Simulation summary

1. AlS, sheet: DFT (r2SCAN) EA 3.37 eV
2. MoSeTe, atomically thin sheet: DFT-PBE length of lattice vector a 3.437 Å, average distance from each atom to its closest neighbor 2.613 Å, z_max − z_min of the atomic positions 3.480 Å
3. ordered Sn0.5Si0.5S0.5Se1.5, atomically thin sheet, -1.2% biaxial strain in its plane: DFT-PBEsol (remark: doubtful) WF 5.35 eV
4. ZrSi [#225]: DFT-PBEsol longitudinal sound speed in the polycrystalline material 5.973 km s⁻¹, transverse elastic wave velocity in the polycrystal 3.042 km s⁻¹, elastic-constant Debye temperature TD 379.8 K
5. Fe2Pt2PdNi3 [Pmm2]: vdW-DF-cx average DOS within approximately ±0.2 eV of the Fermi level 0.844 states/eV per atom, spin polarisation near the Fermi level -56.73 %, max. atomic spin moment ms 3.022 μ_B
6. W2SeO9 [#123], at 4.5 GPa: PW91 computed band gap Eg 0.00 eV
7. MoTaW2 [#123]: DFT-PBE average DOS within approximately ±0.2 eV of the Fermi level 0.378 states/eV per atom, mean Fermi velocity ⟨vF⟩ 7.873 10⁵ m/s
8. ordered Hf0.5Zr0.5O2 [#166], on the lattice of HfTiO4: LDA+U hole effective mass (harmonic mean over directions) 0.699 mₑ
9. tetrataenite (NiFe): DFT (LDA) density of states at the Fermi energy 0.693 states/eV per atom, mean Fermi velocity ⟨vF⟩ 4.091 10⁵ m/s, spin polarisation near the Fermi level -5.75 %, max. atomic spin moment ms 2.275 μ_B [measured: NiFe (alloy, Fm-3m): ordered moment = 2.6 μB (for Fe, neutron diffuse scattering)]
10. Tl5Sb4Bi [#8], on the lattice of In5Sb4Bi: DFT (LDA) computed band gap Eg 0.00 eV
11. CuRh2O4 [Fd-3m]: DFT (r2SCAN) max. atomic spin moment ms 0.357 μ_B [measured: CuRh2O4 (tetragonally distorted spinel, I41/amd): ordered moment = 0.56 μB (powder, for Cu, 4 K, neutron scattering)]
12. GeSe, atomically thin sheet: DFT-PBE average distance from each atom to its closest neighbor 2.540 Å, z_max − z_min of the atomic positions 2.607 Å, length of lattice vector a 3.979 Å, unit cell dimension b 4.269 Å, average nearest-neighbor distance at the 5-coordinate Ge site 2.852 Å